DFT-HSE06 run on BaO7Te2Zn in Ama2, I incorporated on the Te sublattice (6-fold site), 1 in 8 finished: computed largest spacing between adjacent energy levels near the Fermi level = 1.825 eV, computed energy gap between occupied and unoccupied states = 1.318 eV, total spin moment per cell = 1 Bohr magnetons, maximum local spin moment = 0.175 Bohr magnetons
DFT-HSE06 run on Ba2BiNbO6 in R-3 finished: computed largest spacing between adjacent energy levels near the Fermi level = 3.191 eV, computed energy gap between occupied and unoccupied states = 3.191 eV; vs experimental value: Ba2BiNbO6 (double perovskite, R-3): band gap 2.8 eV (film, 300 K, UV-vis-NIR absorption)
DFT-HSE06 run on stannite-type CdCu2GeTe4, Au incorporated on the Cu sublattice, 1 in 8 (remark: doubtful) finished: computed largest spacing between adjacent energy levels near the Fermi level = 0.576 eV
DFT-HSE06 run on Na3AlF6 in P21/c, Ge substituting for Al, 1 in 4 finished: computed largest spacing between adjacent energy levels near the Fermi level = 5.343 eV, computed energy gap between occupied and unoccupied states = 1.688 eV, total spin moment per cell = 1 Bohr magnetons, maximum local spin moment = 0.307 Bohr magnetons
DFT-HSE06 run on double perovskite GeLa2MgO6, Ir incorporated on the Mg sublattice, 1 in 4 finished: computed largest spacing between adjacent energy levels near the Fermi level = 1.961 eV, computed energy gap between occupied and unoccupied states = 1.587 eV, total spin moment per cell = 1 Bohr magnetons, maximum local spin moment = 0.732 Bohr magnetons
DFT-HSE06 run on In7Te10 in R32, Ti incorporated on the In sublattice (site 1 of 3), 1 in 14 (remark: doubtful) finished: computed largest spacing between adjacent energy levels near the Fermi level = 1.356 eV
DFT-HSE06 run on Al4As3GaP2 in R3m, neutral P on the As site (site 2 of 3), 70-atom cell finished: computed largest spacing between adjacent energy levels near the Fermi level = 1.895 eV, computed energy gap between occupied and unoccupied states = 1.895 eV
B3PW91 run on pyrochlore indium pyrosilicate, Ga incorporated on the Si sublattice, 1 in 8 finished: computed largest spacing between adjacent energy levels near the Fermi level = 2.967 eV, computed energy gap between occupied and unoccupied states = 0.000 eV, total spin moment per cell = 1 Bohr magnetons, maximum local spin moment = 0.142 Bohr magnetons
DFT-HSE06 run on barium indium oxide in C2/m, Ga incorporated on the In sublattice, 1 in 8 finished: computed largest spacing between adjacent energy levels near the Fermi level = 3.288 eV, computed energy gap between occupied and unoccupied states = 3.288 eV; vs experimental value: Ba2In2O5 (Ima2): optical gap 2.94 eV (at an unstated temperature, by diffuse reflectance spectroscopy, on a polycrystal)
DFT-HSE06 run on KAgSiF6 in P312, Ca substituting for Ag, 1 in 6 finished: computed largest spacing between adjacent energy levels near the Fermi level = 5.045 eV, computed energy gap between occupied and unoccupied states = 0.000 eV
TM run on O8PVY2 in I-4m2, Ge incorporated on the P sublattice, 1 in 4 finished: computed largest spacing between adjacent energy levels near the Fermi level = 3.198 eV, computed energy gap between occupied and unoccupied states = 0.075 eV
DFT-PBEsol run on aluminium antimonide in P4_2/mnm finished: computed largest spacing between adjacent energy levels near the Fermi level = 0.733 eV, computed energy gap between occupied and unoccupied states = 0.733 eV; vs experimental value: AlSb (F-43m): band gap 1.63 eV (300 K)
DFT-HSE06 run on Ag2Rb2Se2Te2Zr in C2 finished: computed largest spacing between adjacent energy levels near the Fermi level = 2.441 eV, computed energy gap between occupied and unoccupied states = 2.441 eV
DFT-HSE06 run on Br4Li2Mg in Cmmm, I incorporated on the Br sublattice (5-fold site), 3.12% I finished: computed largest spacing between adjacent energy levels near the Fermi level = 5.558 eV, computed energy gap between occupied and unoccupied states = 5.558 eV
HSE06+D3(BJ) run on ZrS3 in P21/m, Y substituting for Zr, 1 in 8 finished: computed largest spacing between adjacent energy levels near the Fermi level = 1.414 eV, computed energy gap between occupied and unoccupied states = 0.260 eV, total spin moment per cell = 1 Bohr magnetons, maximum local spin moment = 0.087 Bohr magnetons; vs experimental value: undoped ZrS3 (ZrSe3 type, P21/m): optical gap 2.2 eV (optical absorption)
DFT-HSE06 run on Li2PbS2Se2Sn in C2, neutral H in an interstitial position, 32-atom cell finished: computed largest spacing between adjacent energy levels near the Fermi level = 1.897 eV, computed energy gap between occupied and unoccupied states = 0.000 eV
DSH run on Ba2LaNbO6 in C2/m finished: computed largest spacing between adjacent energy levels near the Fermi level = 5.763 eV, computed energy gap between occupied and unoccupied states = 5.763 eV
mBJ run on Sr3ScRhO6 in R-3c, Ba substituting for Sr, 1 in 12 finished: computed largest spacing between adjacent energy levels near the Fermi level = 3.402 eV, computed energy gap between occupied and unoccupied states = 3.402 eV
DFT-HSE06 run on strontium fluorotitanate in Fm-3m, vanadium incorporated on the Ti sublattice, 1 in 4 (remark: doubtful) finished: computed largest spacing between adjacent energy levels near the Fermi level = 3.331 eV
DFT-HSE06 run on calcium titanium oxide in Imma, N incorporated on the O sublattice (4-fold site), 1 in 24 (remark: doubtful) finished: computed largest spacing between adjacent energy levels near the Fermi level = 1.975 eV; vs experimental value: undoped CaTiO3 (orthorhombic, Pnma): band gap 3.6 eV
optB86b-vdW run on strontium monoaluminate in Ama2, N incorporated on the O sublattice (site 1 of 3), 12.5% N (remark: doubtful) finished: computed largest spacing between adjacent energy levels near the Fermi level = 2.561 eV; vs experimental value: undoped SrAl2O4 (P21): band gap 6.5 eV
r2SCAN0 run on GeHf3O8 in I-42m finished: computed largest spacing between adjacent energy levels near the Fermi level = 7.425 eV, computed energy gap between occupied and unoccupied states = 7.425 eV
PBE0@PBE run on Mo4S4SeTe3 in Cm, neutral Te on the S site (site 2 of 4), 24-atom cell finished: computed largest spacing between adjacent energy levels near the Fermi level = 1.742 eV, computed energy gap between occupied and unoccupied states = 1.742 eV
vdW-DF run on Ge7S2Te5 in Cm, Se incorporated on the Te sublattice (site 3 of 5), 1 in 15 finished: computed largest spacing between adjacent energy levels near the Fermi level = 0.622 eV, computed energy gap between occupied and unoccupied states = 0.622 eV
DFT-r2SCAN run on Hg2NiO6Te in R-3, Al incorporated on the Hg sublattice, 1 in 8 (remark: not the ground state; doubtful: the moment doesn't fit the electron count, so bands are partly filled on this k-mesh) finished: computed largest spacing between adjacent energy levels near the Fermi level = 0.521 eV, computed energy gap between occupied and unoccupied states = 0.000 eV
DFT (LDA) run on rhombohedral AlBiO3, vanadium incorporated on the Al sublattice, 25% V finished: computed largest spacing between adjacent energy levels near the Fermi level = 2.201 eV, computed energy gap between occupied and unoccupied states = 0.000 eV
DFT-HSE06 run on AsBe2P3Sn2 in C2, Ga incorporated on the Sn sublattice, 1 in 8 finished: computed largest spacing between adjacent energy levels near the Fermi level = 1.392 eV, computed energy gap between occupied and unoccupied states = 0.000 eV
DD-r2SCANH run on B2Cd3O6 in P-1 finished: computed largest spacing between adjacent energy levels near the Fermi level = 4.749 eV, computed energy gap between occupied and unoccupied states = 4.749 eV
HISS run on ordered Ga0.125Al0.875P in P-42m, neutral Al monovacancy (site 3 of 4), 64-atom cell (remark: doubtful) finished: computed largest spacing between adjacent energy levels near the Fermi level = 1.367 eV
DFT-PBEsol run on AgCl6Fr2In in Fm-3m finished: computed largest spacing between adjacent energy levels near the Fermi level = 0.807 eV, computed energy gap between occupied and unoccupied states = 0.807 eV
DFT-HSE06 run on AlBGaN3 in P2_1, neutral Al monovacancy, 36-atom cell finished: computed largest spacing between adjacent energy levels near the Fermi level = 2.846 eV, computed energy gap between occupied and unoccupied states = 0.424 eV, total spin moment per cell = 3 Bohr magnetons, maximum local spin moment = 0.535 Bohr magnetons
r2SCAN+D3(BJ)-ATM run on Nb2AgF12, sheet finished: computed largest spacing between adjacent energy levels near the Fermi level = 3.993 eV, computed energy gap between occupied and unoccupied states = 0.000 eV